At the SevenNet-l3i5 (machine-learned potential) level, Si₂GeC (space group P4̄m2, No. 115) shows a Hill-averaged shear modulus GH of 45.51 GPa, an aggregate Young's modulus Y (VRH) of 119.7 GPa, a Poisson's ratio (Voigt–Reuss–Hill average) of 0.315, a longitudinal sound velocity vl (polycrystalline) of 6.688 km/s, a polycrystalline shear wave velocity of 3.473 km/s and a ΘD (elastic) of 464.2 K. According to HSE03, the (11-20) surface of CdZnO2 (space group P3m1) (8.4 Å film) has an EA of 4.51 eV. At the GGA-PBEsol level, a sheet of NiPS3 (remark: doubtful) shows a work function Φ of 4.94 eV. According to GGA-PBEsol, a neutral missing N atom (V_N) in BN (space group Cmc2₁, No. 36) (+1% biaxial (112̄0) strain, 32-atom supercell, N-rich conditions) has an energy of formation of 8.07 eV. At the GGA-PBEsol level, the (110) surface of rock-salt NbC (space group Fm-3m) (14.3 Å film) shows a density of states at the Fermi level of 0.431 states/eV per atom. According to r²SCAN, Si₂SnGe (space group P4̄m2, No. 115) has a ΘD (elastic) of 393.4 K. At the GGA-PBEsol level, Ga₄As₃P (space group P4̄3m, No. 215) shows a Hill-averaged shear modulus GH of 45.53 GPa, an aggregate Young's modulus Y (VRH) of 113.1 GPa, a mixing energy relative to GaP and GaAs in the F4̄3m structure of 6.054 meV per atom, a Poisson's ratio (Voigt–Reuss–Hill average) of 0.242, a calculated Vickers hardness (empirical relation) of 6.875 GPa and a longitudinal sound velocity vl (polycrystalline) of 5.150 km/s. At the GGA-PBEsol level, a neutral missing Nb atom (V_Nb) in A15 Nb₃Ge (32-site supercell) (remark: doubtful) shows a density of states N(E) averaged over approximately EF ± 0.4 eV of 0.947 states/eV per atom. According to RPBE, the (0 0 1) face of pyrite-type PdSe₂ (6.1 Å slab) has a work function Φ of 4.82 eV. Experimentally, PdSe2 (puckered pentagonal layered, Pbca) has a work function of 4.88 eV (film, 20 layers, Kelvin probe force microscopy). According to revPBE+D3(BJ), a two-dimensional structure of In₄Te₂SeS (space group Pm, No. 6) (1L) has an EA of 3.93 eV. According to GGA-PBE, ScGaN2 (space group C2) has a volume of 10.7 Å³ per atom. According to optB88-vdW, the (0 0 1) face of rock-salt TlBr (6.8 Å slab) has an ionization energy of 5.62 eV. According to GFN1-xTB (tight binding), Se-site Sb (Sb_Se) (site 1 of 2) in MoSeS (space group P3̄m1, No. 164) (dopant: Sb, 25%) (remark: doubtful: it relaxed to a cell whose proportions differ from the given one's by over 8%) has a computed HOMO-LUMO gap of 0.000 eV. At the GGA-PBEsol level, the (1 1 0) face of Ni₃Cd₂Sn₂ (space group C2/m, No. 12) (8.0 Å slab) (remark: doubtful: it includes the strain energy of another functional's geometry) shows a surface energy σ of 1.14 J m⁻². According to GGA-PBEsol, Sn₂S₃Se (space group R3̄m, No. 166) has a computed largest eigenvalue gap in the neighborhood of the Fermi level of 0.627 eV and a computed HOMO-LUMO gap of 0.627 eV. At the GGA-PBE level, the (112̄0) face of RbKCl₂ (space group R3̄m, No. 166) (9.0 Å slab) shows an EA of 1.45 eV. At the DFT-LDA level, the (1 0 0) face of K₄NaCl₅ (space group C2/m, No. 12) (6.4 Å slab) shows an ionization energy of 4.72 eV. At the DFT-LDA level, N-site S (S_N) in TaN (space group P6₃/mmc, No. 194) (dopant: S, 25%) shows a density of states N(E) averaged over approximately EF ± 0.4 eV of 0.335 states/eV per atom. At the HSE level, Sn-site In (In_Sn) in ZrSnSe₄ (space group P3̄m1, No. 164) (substitution level 1/4) shows a computed largest eigenvalue gap in the neighborhood of the Fermi level of 0.785 eV and a largest on-site spin moment of 0.125 μB. According to HSE06@PBE, Al₃SbAs₂ (space group P3m1, No. 156) has a computed E_gap of 1.24 eV. According to r²SCAN, Rb6ClBr5 (space group C2/m) has a volume of 34.4 Å³ per atom. According to revPBE, the (100) surface of HfZrSi2 (space group P21/c) (12.2 Å film) has a density of states N(E) averaged over approximately EF ± 0.2 eV of 0.469 states/eV per atom. At the DFT-LDA level, SnBi (space group I4̄m2, No. 119) shows a density of states N(E) averaged over approximately EF ± 0.2 eV of 0.499 states/eV per atom and an average Fermi velocity of 11.31 10⁵ m/s. According to revPBE+D3(BJ), a neutral missing Te atom (V_Te) (site 6 of 6) in Bi₅SbTe₆ (space group P3m1, No. 156) (36-site supercell) has a computed HOMO-LUMO gap of 0.107 eV.